Computed values

According to r2SCAN, α-SnS in Pnma (-0.75% uniaxial strain along [010]) (remark: without LO-TO splitting) has a highest optical phonon frequency at Γ of 295 cm⁻¹.
According to rVV10, GeIBr2 in #12 (at 8 GPa) (remark: without LO-TO splitting) has a highest optical phonon frequency at Γ of 312 cm⁻¹.
At the PET-MAD-S 1.6 (machine-learned potential) level, ordered YAl0.5In0.5O3 in #8 (remark: without LO-TO splitting) shows a highest optical phonon frequency at Γ of 734 cm⁻¹.
According to r2SCAN, Cu2ZnSiSSe3 in Cm (-0.8% biaxial strain in the (001) plane) (remark: without LO-TO splitting) has a highest optical phonon frequency at Γ of 459 cm⁻¹.
At the PBEsol level, ordered Cd0.4Mg0.6S0.4Te0.6 in #160 (+1% equibiaxial strain in (0001)) (remark: without LO-TO splitting) shows a highest optical phonon frequency at Γ of 299 cm⁻¹.
At the PBEsol level, Co2Al2Si in #164 (under uniaxial strain of +2% in the [0001] direction, other dimensions fixed) (remark: without LO-TO splitting) shows a highest optical phonon frequency at Γ of 382 cm⁻¹.
According to B3LYP, NaLa2CsTe4 in P2/m (on the lattice of NaLa2TlTe4) (remark: without LO-TO splitting) has a highest optical phonon frequency at Γ of 152 cm⁻¹.
According to PET-OMat-S+D3(BJ) (machine-learned potential), ZnPbP2 in I-42d (+1% biaxial strain in the (001) plane) (remark: without LO-TO splitting) has a highest optical phonon frequency at Γ of 338 cm⁻¹.
According to PET-OMAD-S (machine-learned potential), Pb2Be2SSe3 in P3m1 (remark: without LO-TO splitting) has a highest optical phonon frequency at Γ of 472 cm⁻¹.
According to PBEsol, ordered Mg0.5Cd0.5Te in #31 (remark: without LO-TO splitting) has a highest optical phonon frequency at Γ of 253 cm⁻¹.
At the PET-OMat-S (machine-learned potential) level, CaCrMnP2 in #119 (+3% equibiaxial strain in (100)) (remark: without LO-TO splitting) shows a highest optical phonon frequency at Γ of 387 cm⁻¹.
At the r2SCAN+D3(BJ) level, TiSn3Se8 in #10 (remark: without LO-TO splitting) shows a highest optical phonon frequency at Γ of 276 cm⁻¹.
At the PBEsol level, SrRu2GeAs in I4mm (+3% biaxial strain in the (001) plane, other dimensions held) (remark: without LO-TO splitting) shows a highest optical phonon frequency at Γ of 258 cm⁻¹.
According to r2SCAN, Zn2Cd2STe3 in C2 (remark: without LO-TO splitting) has a highest optical phonon frequency at Γ of 281 cm⁻¹.
At the PBEsol level, BaLaCuS2Se in #63 (remark: without LO-TO splitting) shows a highest optical phonon frequency at Γ of 264 cm⁻¹.
According to HSE06, CaGa2S3Se in #1 (remark: without LO-TO splitting) has a highest optical phonon frequency at Γ of 377 cm⁻¹.
At the PBEsol level, Mn2Fe in #15 (remark: without LO-TO splitting) shows a highest optical phonon frequency at Γ of 321 cm⁻¹.
According to BEEF-vdW, NiSe (nickel monoselenide) in #166 (remark: without LO-TO splitting) has a highest optical phonon frequency at Γ of 255 cm⁻¹.
According to PBEsol, beta-tellurium(VI) oxide (remark: without LO-TO splitting) has a highest optical phonon frequency at Γ of 797 cm⁻¹.
At the r2SCAN level, Pd2InF8 in C2/m (remark: without LO-TO splitting) shows a highest optical phonon frequency at Γ of 599 cm⁻¹.
According to PBEsol, spinel Fe2PbO4 (remark: not the ground state; without LO-TO splitting) has a highest optical phonon frequency at Γ of 536 cm⁻¹.
At the HSE06 level, MnAu4 in #87 (remark: without LO-TO splitting) shows a highest optical phonon frequency at Γ of 162 cm⁻¹.
At the PET-MAD-S 1.6 (machine-learned potential) level, Na4AuCl3 in #221 (remark: without LO-TO splitting) shows a highest optical phonon frequency at Γ of 199 cm⁻¹.
In experiments on AlN (F-43m), the highest zone-centre phonon is 646 cm⁻¹ (film, infrared spectroscopic ellipsometry). At the PBEsol level, AlN (aluminium nitride) in #194 (remark: without LO-TO splitting) shows a highest optical phonon frequency at Γ of 786 cm⁻¹.
At the LDA level, SiF4 (silicon(IV) fluoride) in #217 (remark: without LO-TO splitting) shows a highest optical phonon frequency at Γ of 971 cm⁻¹.
At the r2SCAN level, RbIrS2 in #166 (fixed KIrS2 cell) (remark: without LO-TO splitting) shows a highest optical phonon frequency at Γ of 361 cm⁻¹.
At the HSE06 level, CuSn2 in #225 (remark: without LO-TO splitting) shows a highest optical phonon frequency at Γ of 126 cm⁻¹.
At the PBEsol level, AlNbO4 (aluminum orthoniobate) in #216 (remark: without LO-TO splitting) shows a highest optical phonon frequency at Γ of 1024 cm⁻¹.
According to PBEsol, PbMg4Se5 in Imm2 (remark: without LO-TO splitting) has a highest optical phonon frequency at Γ of 303 cm⁻¹.
According to HSE06, ordered Hg0.2Zn0.8Te0.8S0.2 in #82 (remark: without LO-TO splitting) has a highest optical phonon frequency at Γ of 274 cm⁻¹.
According to MACE-MPA-0 (machine-learned potential), Cu2CdHfSe2Te2 in #42 (remark: without LO-TO splitting) has a highest optical phonon frequency at Γ of 212 cm⁻¹.
At the PET-MAD-S 1.6 (machine-learned potential) level, ordered SnSe0.8Te0.2 in #166 (remark: without LO-TO splitting) shows a highest optical phonon frequency at Γ of 168 cm⁻¹.